{"compound": "tetragonal Zn4Cu2La", "space_group": "I4/mmm", "method": "r2SCAN meta-GGA", "E_form [eV per atom]": -0.21}
{"compound": "Sr2RuZnO6", "space_group": "C2/m", "method": "PBEsol+DMFT", "largest screened d-shell local moment in the paramagnetic phase [Bohr magnetons]": 1.463, "largest instantaneous d-shell magnetic moment [Bohr magnetons]": 2.122}
{"compound": "Mg2Al2S5", "space_group": "C2/m", "method": "MACE-MPA-0+D3(BJ) (machine-learned potential)", "volume per atom [Å³ per atom]": 19.6}
{"compound": "trigonal NiCo2Te6", "space_group": "P-31m", "method": "PBEsol+DMFT", "largest screened d-shell local moment in the paramagnetic phase [Bohr magnetons]": 0.068, "largest instantaneous d-shell magnetic moment [Bohr magnetons]": 1.320, "m*/m_band": 1.137}
{"compound": "orthorhombic Al3InAs4", "space_group": "I212121", "system": "point defect V_Al[0] (site 1 of 3), relative to the pure elements, supercell of 32 atoms", "method": "r2SCAN meta-GGA", "defect formation energy [eV]": 4.42}
{"compound": "SrRuCoAs2", "space_group": "I-4m2", "system": "neutral Ru-on-Co antisite, 25-atom cell", "method": "BEEF-vdW", "density of states N(E) averaged over approximately E_F ± 0.4 eV [states/eV per atom]": 0.467}
{"compound": "tetragonal Pd2La2O5", "space_group": "P42/m", "method": "DFT (PBEsol)", "volume per atom [Å³ per atom]": 13.7, "experiment": "volume = 14.05 Å³/atom (diffraction)"}
{"compound": "Ir2YO6", "system": "film with its surfaces parallel to the (11-20) planes, about 10 Å thick, orientation given in the ordered crystal's axes, with nitrogen in place of the outermost oxygen", "method": "HSE06 hybrid DFT", "workfunction [eV]": 6.28}
{"compound": "monoclinic SnIn5Ag2(010) surface", "space_group": "Cm", "system": "4.8 Å thin film", "method": "optPBE-vdW", "workfunction [eV]": 4.20}
{"compound": "monoclinic SnPd2BaSb(010) surface", "space_group": "P21/m", "system": "9.3 Å thin film", "method": "r2SCAN meta-GGA", "workfunction [eV]": 3.83}
{"compound": "Mg3RhAg2", "space_group": "P-3m1", "method": "DFT (PBEsol)", "lowest zone-center optical phonon frequency (negative if imaginary) [cm-1]": 56.59}
{"compound": "orthorhombic MoV2HfO10", "space_group": "Pmn21", "system": "point defect Sn_V (site 2 of 2), substituted fraction x = 1/4", "method": "r2SCAN0", "remark": "doubtful", "calculated largest eigenvalue gap in the neighborhood of the Fermi level [eV]": 3.554}
{"compound": "CuRhF6", "space_group": "P-31c", "method": "r2SCAN meta-GGA", "max. atomic spin moment m_s [Bohr magnetons]": 0.999}
{"compound": "rhombohedral NbZr2HfN4", "space_group": "R-3m", "method": "r2SCAN meta-GGA", "density of states N(E) averaged over approximately E_F ± 0.2 eV [states/eV per atom]": 0.345}
{"compound": "tetragonal AcOCl", "space_group": "P4/nmm", "method": "HSE06+BSE", "index of refraction at 589 nm (excitons included)": 2.067}
{"compound": "tetragonal AlW6Ta", "space_group": "P4/mmm", "system": "point defect W_Ta[0], 32-atom host supercell", "method": "DFT (PBEsol)", "density of states N(E) averaged over approximately E_F ± 0.4 eV [states/eV per atom]": 0.683}